Calculated properties

| crystal | space group | method | volume [Å³/atom] | experiment |
|---|---|---|---|---|
| cubic SnC₂ | #205 | r²SCAN | 13 | - |
| monoclinic CuHgGaGeTe₅ | #5 | HSE06 | 31 | - |
| cubic Be₃Al₂Th₃O₁₂ | #230 | r²SCAN | 11 | - |
| rhombohedral AgAuCl₂ | #166 | HSEsol | 26 | - |
| rhombohedral ordered GeTe₀.₅S₀.₅ | #160 | r2SCAN+rVV10 | 24 | - |
| orthorhombic TlIn(PO₄)F | #33 | HSE06 | 16 | - |
| La2RhCN2 | Immm | r2SCAN+rVV10 | 16 | - |
| orthorhombic Y₂CrN₃ | #71 | PBEsol | 12 | - |
| Ta3Co2Ni4Zn3 | P-3m1 | r²SCAN | 13 | - |
| trigonal Na₂V₃O₇ | #147 | r2SCAN+U | 14 | Na2V3O7 (P31c): volume = 13.60 Å³/atom (diffraction) |
| monoclinic KNiF₅ | #14 | r²SCAN | 13 | - |
| tetragonal Fe₄Al₃Ge | #123 | r²SCAN | 12 | - |
| monoclinic ordered Ga₀.₅Al₀.₅Sb₀.₈As₀.₂ | #3 | r2SCANh | 28 | - |
| hexagonal BaMg₃Zn₂ | #191 | r²SCAN | 25 | - |
| triclinic In₂Te₄S | #2 | r2SCAN+rVV10 | 33 | - |
| tetragonal Sc₅GeTe₄ | #87 | r²SCAN | 25 | - |